Calculated properties

With HSE, we obtain for wurtzite InP (-2.4% [11$\bar{2}$0] uniaxial strain, lateral dimensions fixed) a calculated smallest direct gap of 1.461 eV, an energy relative to the unstrained cell of 5.699 meV/atom and a uniaxial stress, positive in tension of -3.010 GPa. Measurements on InP (P63mc) find a band gap of 1.42 eV (nanostructure, 300 K, photoluminescence).
With MACE-MPA-0 (machine-learned potential), we obtain for monoclinic KAl$_{2}$NbO$_{6}$ [C2/m] a lowest optical phonon at the zone centre (negative if imaginary) of -116.6 cm⁻¹.